DFT results

Compound & Space group & Case & Theory & Remark & Result & experiment \\
\hline
SrAuBi & #194 & - & PBE & - & density 8.862 g/cm³; mean distance to the nearest neighbour 3.084 Å; lattice constant a 4.897 Å; lattice constant c 8.908 Å; mean distance from the Au site to its 3 nearest neighbours 2.827 Å & a = 4.792, c = 8.674 Å (295 K, X-ray diffraction) \\
PbSiP2 & R3m & at 4 GPa & PBE+D3(BJ) & doubtful: the k-mesh, or the interpolation on it, may be too coarse & lowest optical phonon at the zone centre (negative if imaginary) 33.23 cm⁻¹ & - \\
SrCaAl$_2$O$_6$ & #123 & -1.5% uniaxial strain along [001] & PBEsol & - & density of states within about 0.2 eV of the Fermi level 0.637 states/eV per atom & - \\
hexagonal ReMo$_{2}$WS$_{8}$ & P$\bar{6}$m2, No. 187 & +1.2% (0001) biaxial strain & PBE+D3(BJ) & - & volume 17.5 Å³/atom & - \\
HfSnO$_4$ & #65 & at 5 GPa & PBE0@PBE & - & calculated band gap 5.12 eV & - \\
VTiTe$_4$ & #10 & - & vdW-DF-cx & - & density of states within about 0.2 eV of the Fermi level 0.628 states/eV per atom; spin polarisation near the Fermi level 55.95 %; largest spin moment on one atom 1.392 μB & - \\
Ga$_3$SbS$_4$ & #139 & -1.5% biaxial strain in the (001) plane & r2SCAN & - & calculated band gap 0.00 eV & - \\
In$_2$GaAlO$_6$ & #146 & - & MACE-MPA-0 (machine-learned potential) & without LO-TO splitting & top optical phonon 628 cm-1 & - \\
CdIn$_2$HfO$_6$ & #187 & - & SevenNet-l3i5 (machine-learned potential) & - & shear modulus (Hill average) 17.19 GPa; Young's modulus (Hill average) 49.18 GPa; elastic constant C11 193.0 GPa; elastic constant C12 186.2 GPa; elastic constant C13 75.86 GPa; elastic constant C33 115.3 GPa & - \\
Sn$_8$C$_7$Ge & #156 & - & r2SCAN & - & density of states within about 0.4 eV of the Fermi level 0.120 states/eV per atom & - \\
Ni & Im-3m & - & WC & - & density of states within about 0.2 eV of the Fermi level 1.699 states/eV per atom; mean Fermi velocity 2.623 10⁵ m/s; spin polarisation near the Fermi level -66.83 %; largest spin moment on one atom 0.593 μB & Ni (Fm-3m): ordered moment 0.6 μB (for Ni, reduced to saturation at 0 K) \\
Co$_3$Pd & #12 & - & MACE-MPA-0 (machine-learned potential) & - & lowest optical phonon at the zone centre (negative if imaginary) 69.33 cm⁻¹ & - \\
CuMnSb & #119 & - & PBEsol & - & density of states within about 0.4 eV of the Fermi level 0.403 states/eV per atom; largest spin moment on one atom 3.833 μB & CuMnSb (cubic half-Heusler, F-43m): ordered moment 3.9 μB (for Mn) \\
ZrGeO4 & C2/m & - & PBEsol & doubtful & hole mass (harmonic mean over directions) 2.330 m_e & - \\
HfSi$_2$O$_6$ & #21 & - & BLYP & - & calculated band gap 5.00 eV & - \\
B$_2$NP & #156 & - & PBE & without LO-TO splitting & top optical phonon 953 cm-1 & - \\